DFT results

r2SCAN run on hexagonal SrO [P63/mmc] finished: density = 5.04 g cm⁻³, energy relative to competing phases = 48 meV per atom, cohesive energy (E_coh) = 5.25 eV/atom; vs lab value: SrO (Fm-3m): cohesive energy 240 kcal/mol; SrO (cubic, Fm-3m): density 5.1 g/cm³ (298 K)
HSE06 run on orthorhombic Mg2OSe [Pmmn] finished: computed Eg (direct) = 3.62 eV, computed band gap with SOC = 3.55 eV
r2SCAN run on Ni8RhGa [Cmmm] finished: formation energy from the elements = -0.1 eV/atom
r²SCAN+rVV10 run on CsCl-type BaSe finished: density = 5.82 g cm⁻³, cohesive energy (E_coh) = 4.70 eV/atom; vs lab value: BaSe (B1, Fm-3m): density 5.02 g/cm³; BaSe (Fm-3m): cohesive energy 800 kJ/mol (heats of formation)
r²SCAN+rVV10 run on orthorhombic Hg2CdTeSe2 [Cmc21] finished: atomic volume = 31 Å³ per atom
vdW-DF3-opt2 run on monoclinic ordered W0.5Mo0.5S2 [Pm] finished: net magnetization = 0.0 μB/atom
r2SCAN run on tetragonal Y2O2Te (105) [I4/mmm] finished: E_surf = 0.8 J/m^2
r2SCAN run on Pd11Ag24Te [Cm] finished: formation energy from the elements = -0.1 eV/atom
HSE06 run on trigonal BaFeO2F [P3121] finished: highest magnetic moment on any atom = 3.85 Bohr magnetons, saturation magnetisation μ_0M_s = 0.00 T, energy of the lowest non-ferromagnetic order relative to the ferromagnetic state = -248 meV per magnetic atom; vs lab value: BaFeO2F (6H hexagonal perovskite, P63/mmc): ordered moment 3.32 μB (for Fe, 300 K, neutron powder diffraction)
r2SCAN run on cubic Co3Ni (110) [Pm-3m] finished: E_surf = 2.7 J/m^2
the study of doping limits (r²SCAN, against HSE06's band edges) run on hexagonal Na2LiAs [P63/mmc] finished: E_pin(p-type) − E_VBM = -0.29 eV, EC − EF at the n-type doping limit = -0.62 eV
r2SCAN run on tetragonal Sr15AcCr15AtO64 [P-4] finished: formation energy from the elements = -2.5 eV/atom